At the HSE06@PBE level, orthorhombic Al₂InN₃ (Cmc2₁, orthorhombic) (under biaxial strain of +3% in the (001) plane) shows a calculated band gap of 2.88 eV.
At the GGA-PBEsol level, tetragonal HZO (I4₁/a, tetragonal) (-1.2% [001] uniaxial strain) shows a calculated band gap of 4.09 eV.
At the TPSS level, orthorhombic CuSeTeV (Pmm2, orthorhombic) shows a calculated band gap of 0.00 eV.
At the GGA-PBE level, orthorhombic CN₄Nb₃V₂ (Amm2, orthorhombic) (under biaxial strain of +1.5% in the (010) plane) shows a calculated band gap of 0.00 eV.
According to GGA-PBE, KYIrO4 (I4mm) has a calculated band gap of 0.00 eV.
At the GGA-PBE level, NiAs-type chromium antimonide (P6₃/mmc, hexagonal) (at 7.5 gigapascals) shows a calculated band gap of 0.00 eV. In experiments on CrSb (P63/mmc) at ambient pressure, the band gap is 0 eV (metallic, no gap).
At the HSE06@PBE level, monoclinic CdMgTe₄Zn₂ (Pm, monoclinic) shows a calculated band gap of 1.89 eV.
At the optB86b-vdW level, AgAlO2 (P4/mmm) (on the lattice of AgGaO2) shows a calculated band gap of 0.00 eV. In experiments on unstrained AgAlO2 (orthorhombic β, Pna21), the band gap is 2.95 eV.
According to HSE, tetragonal AgCsO (I4/mmm, tetragonal) (under biaxial strain of +2% in the (001) plane) has a calculated band gap of 2.62 eV.
According to rev-vdW-DF2, InAlB2N4 (P3m1) (on the lattice of GaAlB2N4) has a calculated band gap of 0.00 eV.
According to MS2, orthorhombic Ni₃Pt (Pmmm, orthorhombic) has a calculated band gap of 0.00 eV.
According to GGA-PBEsol, triclinic CdHgS₄Zn₂ (P1, triclinic) (Cm chemical order, 46% hetero-pairs) has a calculated band gap of 0.80 eV.